Calculated properties

[MACE-MPA-0 (machine-learned potential)] ordered Sn0.25Ge0.75 (No. 44): volume per atom = 26.3 A^3/atom
[SevenNet-0 (machine-learned potential)] Sc5BiSe4 (No. 71): volume per atom = 22.1 A^3/atom
[r²SCAN+D3(BJ)] HfSeTe (No. 164): volume per atom = 27.9 A^3/atom
[DFT (r2SCAN)] TaTe2Se2 (No. 28): volume per atom = 26.6 A^3/atom
[DFT (r2SCAN)] BaAl4O7 (No. 176): volume per atom = 11.6 A^3/atom
[PET-OMAD-S (machine-learned potential)] BeSnSb2 (I-42d): volume per atom = 27.5 A^3/atom
[DFT (PBEsol)] PbSn2S2Se (Cmc21): volume per atom = 26.0 A^3/atom
[PET-OMat-S (machine-learned potential)] AuIn2Sn2Sb (No. 166): volume per atom = 26.7 A^3/atom
[SevenNet-l3i5 (machine-learned potential)] Ag3Pd3Cd2 (Fmmm): volume per atom = 17.4 A^3/atom
[DFT (PBEsol)] IrSi (P21/c): volume per atom = 13.6 A^3/atom [expt.: IrSi (Pnma): volume = 13.99 Å³/atom (diffraction)]
[rVV10] ordered NiSe0.5S1.5 (No. 164): volume per atom = 16.9 A^3/atom
[PET-OMat-S+D3(BJ) (machine-learned potential)] Cs2PdH2 (No. 58): volume per atom = 31.8 A^3/atom
[DFT (PBEsol)] Ga4Al2PAs5 (R3): volume per atom = 22.3 A^3/atom
[DFT (r2SCAN)] Ca4MoW2SeO16 (No. 3): volume per atom = 12.9 A^3/atom
[DFT (r2SCAN)] Ba3LiZn2Cd3Ga6 (No. 5): volume per atom = 23.9 A^3/atom
[DFT (r2SCAN)] ordered ZnTa1.5Nb0.5N4 (No. 166): volume per atom = 11.8 A^3/atom
[hybrid DFT (HSE06)] Fe2BiSb3F16 (No. 8): volume per atom = 15.4 A^3/atom
[DFT (PBEsol)] ordered Cd0.25Hg0.75S0.5Te0.5 (No. 160): volume per atom = 29.7 A^3/atom
[r²SCAN+D3(BJ)-ATM] Ca3PdZn8 (No. 12): volume per atom = 17.8 A^3/atom
[EAM (force field)] Ti4CuAg11 (No. 221): volume per atom = 17.4 A^3/atom
[MACE-MPA-0 (machine-learned potential)] NaIO3 (No. 62): volume per atom = 15.7 A^3/atom [expt.: volume = 14.94 Å³/atom (diffraction)]
[DFT (PBEsol)] Hf5In3 (No. 123): volume per atom = 21.2 A^3/atom
[r²SCAN+D3(BJ)] HfP2O6ClF (No. 156): volume per atom = 15.4 A^3/atom
[HSE12s] V4TiNbGa4 (P4/m): volume per atom = 14.6 A^3/atom